Simulation summary

- tetragonal Sr$_{2}$ScO$_{3}$I (No. 129): HSE06 computed band gap 4.98 eV
- triclinic NaNbOBr$_{4}$ (No. 1): rev-vdW-DF2 computed band gap of a free layer 1.67 eV
- cubic Li$_{9}$NSe$_{3}$ (No. 221): r2SCAN formation energy -1.12 eV/atom
- cubic cobalt orthogermanate (No. 227): PBEsol+DMFT at 600 K magnetic ions' share of the states at the poorer edge of the gap by DMFT, taken as 0 if there is no gap or a wide band sets it 0.0 %, mean lasting moment of the Co atoms by DMFT 2.9 μB
- monoclinic Na$_{4}$Al$_{3}$Si$_{3}$O$_{13}$ (No. 5): r2SCAN formation energy -2.77 eV/atom
- orthorhombic LiCuSbO$_{4}$ (No. 74): r2SCAN density 5.33 g/cm³, energy above competing phases 37 meV/atom, cohesive energy 4.27 eV/atom
- Cs2KAs (P4/nmm): HSE06 computed least direct gap 1.64 eV
- CrV3O5F (P1): r2SCAN+rVV10 density 4.96 g/cm³, energy above competing phases 31 meV/atom, cohesive energy 6.00 eV/atom
- tetragonal Eu$_{2}$VO$_{4}$ (No. 139): PBE largest atomic moment 6.42 μB, magnetisation 1.56 T, size of the spin polarisation at Fermi level 70 %
- hexagonal ScTiTaB$_{6}$ (No. 187): PBE computed band gap 0.00 eV
- MnSO4 (Cmcm): r2SCAN+U, at 300 K with vibrations volume at 300 K with vibrations by r2SCAN+U 12.32 Å³ per atom [lab value: volume = 12.09 Å³/atom (diffraction)]
- cubic InTaO$_{3}$ (No. 227): r2SCAN density 7.71 g/cm³, energy above competing phases 58 meV/atom, cohesive energy 6.21 eV/atom, states at Fermi level 0.05 per eV per atom
- WReF8 (Cmmm): r2SCAN+U largest atomic moment 1.34 μB, magnetisation 0.00 T, lead of parallel spins over the best other order -107 meV per magnetic atom
- hexagonal Y$_{3}$Co$_{8}$Sn$_{4}$ (No. 186): r2SCAN formation energy -0.27 eV/atom
- Ba4Gd2Co2O11 (Cm): r2SCAN largest atomic moment 6.77 μB, magnetisation 0.15 T
- Co4O(PO4)2Cl (Pmn21): r2SCAN+U formation energy -1.76 eV/atom
- Cs2CdGeCl6 (Fm-3m): r2SCAN density 3.75 g/cm³, energy above competing phases 23 meV/atom, cohesive energy 3.05 eV/atom
- hexagonal BaBe$_{3}$O$_{4}$ (No. 190): AFQMC on cohesion (with the RPA's size correction) cohesive energy by AFQMC 5.93 eV per atom, share of the cohesive energy that comes from correlation 27 %
- trigonal CaNpIr$_{3}$In (No. 164): r2SCAN largest atomic moment 3.58 μB, magnetisation 0.37 T, size of the spin polarisation at Fermi level 17 %, lead of parallel spins over the best other order 4.4 meV per magnetic atom
- NiH (Fm-3m): r2SCAN density 7.96 g/cm³, energy above competing phases 5 meV/atom, cohesive energy 3.50 eV/atom, states at Fermi level 0.37 per eV per atom
- monoclinic Ga(OH)$_{3}$·H$_{2}$O (No. 7), spin-unpolarized: r2SCAN+U+rVV10 volume 6.7 Å³/atom
- tetragonal bismuth(V) fluoride (No. 125): r2SCAN+rVV10 density 7.75 g/cm³, energy above competing phases 216 meV/atom, cohesive energy 2.93 eV/atom, states at Fermi level 0.13 per eV per atom [lab value: BiF5 (I4/m): density = 5.55 g/cm³ (298 K)]
- rhombohedral SmZn$_{3}$As$_{4}$ (No. 160): r2SCAN density 5.83 g/cm³, energy above competing phases 82 meV/atom, states at Fermi level 0.26 per eV per atom
- orthorhombic LiMn$_{8}$Ge$_{3}$ (No. 63): r2SCAN formation energy -0.12 eV/atom
- (001)-oriented tetragonal Cs$_{2}$NiO$_{2}$ surface (No. 139), against: water: r2SCAN semilocal ionisation energy 3.21 eV, semilocal electron affinity 1.04 eV
- orthorhombic W$_{3}$B$_{8}$ (No. 69): r2SCAN computed band gap 0.00 eV
- trigonal K$_{2}$Pb$_{2}$Si$_{2}$O$_{7}$ (No. 164): r2SCAN computed least direct gap 3.78 eV
- monoclinic CaY$_{2}$ZrO$_{6}$ (No. 4): HSE06 computed least direct gap 6.31 eV
- rhombohedral Li$_{2}$Ni$_{3}$RuO$_{8}$ (No. 148), pH: 7: a Pourbaix diagram (r2SCAN+U, with tabulated energies of ions and oxides) driving force to decompose in water at pH 7 and 1.23 V 0.13 eV per atom, share of its atoms other than O and H that dissolve or leave as gas at pH 7 and 1.23 V 75 %, volume of the solids with oxygen that it turns into at pH 7 and 1.23 V, over its own 0.3
- trigonal Mg$_{3}$Mn$_{3}$V$_{2}$S$_{8}$ (No. 164): r2SCAN density 3.61 g/cm³, cohesive energy 4.31 eV/atom
- trigonal PbCuIO$_{6}$ (No. 149): r2SCAN density 6.63 g/cm³, energy above competing phases -20 meV/atom, cohesive energy 3.44 eV/atom
- hexagonal TaPt$_{3}$ (No. 194): PBE shear modulus 103.7 GPa, Young's modulus 275 GPa